DFT results

Formula & Symmetry & Case & Theory & Result & expt. \\
\hline
MoMnI$_6$ & R3 & - & r2SCAN+U+rVV10 & formation energy -0.51 eV per atom & - \\
V$_2$Ta$_7$O$_9$ & P2/m & - & DFT (PBE) & magnetic moment per atom 0.00 μB per atom & - \\
Ga$_2$CoMg & P-42$_1$m & - & DFT (PBE) & magnetic moment per atom 0.00 μB per atom & - \\
CoHF$_3$ & C2/c & - & r2SCAN meta-GGA & formation energy -1.95 eV per atom & - \\
NaScGe2O6 & C2/c & - & HSE06 hybrid DFT & theoretical band gap 5.63 eV & - \\
YKS$_2$ & R-3m & - & r2SCAN+rVV10 & volume 25.5 A^3/atom & volume 25.54 Å³/atom (293 K, diffraction) \\
C$_2$SbH$_7$ & Pmn2$_1$ & - & r2SCAN+D4 & volume 12.2 A^3/atom & - \\
CaAlGeH & P3m1 & - & DFT (PBE) & volume 17.9 A^3/atom & - \\
Ni$_2$CoLiN & P4/mmm & - & r2SCAN meta-GGA & formation energy -0.11 eV per atom & - \\
KSeH & P2$_1$/m & - & r2SCAN+rVV10 & mass density 2.65 g/cm^3; signed distance to the hull of all other phases (positive above) -72 meV atom⁻¹; atomization energy per atom 2.81 eV per atom & - \\
BaNaP & P-62m & - & LAK & volume 28.8 A^3/atom & volume 28.37 Å³/atom (diffraction) \\
RbNaBa₂Cl₆ & Fm3̄m, No. 225 & - & DFT (PBEsol) & magnetic moment per atom 0.00 μB per atom & - \\
TcAgCs$_2$Cl$_6$ & Fm-3m & - & r2SCAN+rVV10 & mass density 4.27 g/cm^3; signed distance to the hull of all other phases (positive above) 86 meV atom⁻¹; atomization energy per atom 3.45 eV per atom & - \\
Tc$_3$LaSi$_2$ & P6/mmm & - & r2SCAN meta-GGA & G-modulus 51 GPa; tensile modulus 139 GPa & - \\
BaMgF4 & Cmc21 & - & r2SCAN+rVV10 & formation energy -4.06 eV per atom & - \\
CaSO$_4$ & Cmcm & spin polarisation off & DFT (PBE) & bulk modulus 59 GPa & CaSO4 (anhydrite, Cmcm): bulk modulus 54.38 GPa (298 K) \\
Y$_3$LuS$_4$I$_4$ & Cmm2 & - & r2SCAN+rVV10 & mass density 4.44 g/cm^3; signed distance to the hull of all other phases (positive above) 1 meV atom⁻¹; atomization energy per atom 5.04 eV per atom & - \\
GaSi4P & P3m1 & - & r2SCAN+rVV10 & magnetic moment per atom 0.00 μB per atom & - \\
NbBr$_4$F & I4/m & start: HSE06 & GW (G0W0@HSE06) & theoretical band gap 3.24 eV & - \\
V6IrPt & Pm-3 & - & r2SCAN meta-GGA & formation energy -0.52 eV per atom & - \\
LuCu2ScS4 & P2/m & - & HSEsol & volume 18.7 A^3/atom & - \\
CrMnRbSe$_2$ & I-4m2 & - & r2SCAN meta-GGA & formation energy -1.00 eV per atom & - \\
ZrCu2Be3 & P6/mmm & - & r2SCAN meta-GGA & formation energy -0.25 eV per atom & - \\
RbCsS & Pnma & - & r2SCAN+rVV10 & volume 36.3 A^3/atom & - \\
ZnCo$_2$Zr & Fm-3m & - & r2SCAN meta-GGA & G-modulus 68 GPa; tensile modulus 174 GPa & - \\
rhombohedral CrCl$_3$ & - & u: 6.4, double counting: following, kelvin: 600 & PBEsol+DMFT at 600 K with U = 6.4 eV, paramagnetic & PM-state E$_{gap}$ (DMFT) 2.0 eV; maximum persistent local magnetic moment along one axis in the paramagnetic state (DMFT) 3.1 μB; max. local √⟨m_z²⟩ (DMFT) 3.22 μB & CrCl3 (R-3): optical gap 1.76 eV (single crystal, low-temperature absorbance) \\
NbMnI$_6$ & P312 & double counting: following, kelvin: 600 & PBEsol+DMFT at 600 K, paramagnetic & paramagnetic bandgap E$_g$ calculated with DMFT 0.0 eV; maximum persistent local magnetic moment along one axis in the paramagnetic state (DMFT) 4.8 μB; max. local √⟨m_z²⟩ (DMFT) 4.82 μB & - \\
TaON & P213 & - & r2SCAN meta-GGA & volume 10.5 A^3/atom & TaON (P21/c): volume 10.66 Å³/atom (diffraction) \\
BaSrMo2O6 & P4/mmm & - & DFT (PBEsol) & volume 12.6 A^3/atom & - \\
AlNaS$_2$ & R-3m & - & r2SCANh & magnetic moment per atom 0.00 μB per atom & - \\
Cs2PbSn & C2/c & - & r2SCAN+rVV10 & volume 47.1 A^3/atom & - \\
αII-VO$_5$P & - & - & r2SCAN+rVV10 & mass density 3.41 g/cm^3; atomization energy per atom 5.70 eV per atom & - \\